[DFT-PBEsol] MgVRu2 [P4/mmm], (110) surface, 8.4 Å film: work function = 4.56 eV
[HSE06+D3] rhombohedral GaGeSe [R-3m]: calculated band gap = 1.05 eV
[DFT-HSE06] alpha-V2O5 [Pmmn], Ge substituting for O (1-fold site), 1 in 20 (remark: doubtful: it includes the strain energy of another functional's geometry): substitution energy = 2.03 eV
[WC] tetragonal Ni3Ge(100) surface [I4/mmm], 5.4-Å-thick slab (remark: doubtful: it includes the strain energy of another functional's geometry): surface energy = 2.09 J/m²
[r2SCAN+SOC] rhombohedral YLaPS [R3m], neutral native yttrium interstitial (Y_i), 52-atom supercell: density of states within about 0.4 eV of the Fermi level = 0.383 states/eV per atom
[r2SCAN+D3(BJ)] trigonal Bi4As2Se3 [P-3m1], tin on the arsenic site (Sn_As), site fraction 1/8: substitution energy = 1.26 eV
[DFT-r2SCAN] tetragonal Rh4Ta [I4/mmm]: lattice constant a = 2.747 Å, lattice constant c = 19.21 Å, density = 13.57 g/cm³, mean distance to the nearest neighbour = 2.708 Å, mean distance from Ta to its 12 nearest neighbours = 2.759 Å
[GAM] monoclinic Pb3S2Se(010) surface [C2/c], 19.0-Å-thick slab: electron affinity = 3.88 eV
[DFT-HSE06] triclinic Zn5Hg2S6Se [P1], neutral mercury vacancy (V_Hg) (next to 2 S and 2 Se), 28 atoms per supercell, pure elements as reference (remark: doubtful: it includes the strain energy of another functional's geometry): formation energy = 2.20 eV
[DFT-HSE06] trigonal Zn5MgBa3Sb6 [P31m] (remark: doubtful: it includes the strain energy of another functional's geometry): energy of mixing from BaZn2Sb2 and BaMg2Sb2 in the P-3m1 structure = 3.037 meV/atom
[BLYP] orthorhombic Bi2Au2O2SeS [Imma] (remark: doubtful: it includes the strain energy of another functional's geometry): energy of mixing from AuBiOS and AuBiOSe in the Cmme structure = 5.197 meV/atom
[DFT-r2SCAN] rhombohedral MnK4Br6 [R-3c], neutral manganese vacancy (V_Mn), 44 atoms per supercell, pure elements as reference: formation energy = 4.32 eV
[DFT-r2SCAN] orthorhombic GaNi2Ca2C [Immm], neutral native calcium interstitial (Ca_i), 24-atom supercell: density of states within about 0.4 eV of the Fermi level = 0.419 states/eV per atom
[HISS] orthorhombic K3H2F(100) surface [Immm], 7.7-Å-thick slab: calculated band gap = 3.84 eV
[DFT-PBEsol] In5Ag4, slab model of the (100) surface, ~10 Å thick: work function = 4.14 eV
[HISS+SOC] hexagonal ordered W0.5Mo0.5S2 [P-6m2]: calculated widest gap near the Fermi level = 1.317 eV, calculated gap between filled and empty levels = 1.317 eV; vs experiment: W0.5Mo0.5S2 (alloy, P63/mmc): band gap 1.4 eV (photoluminescence at ambient conditions)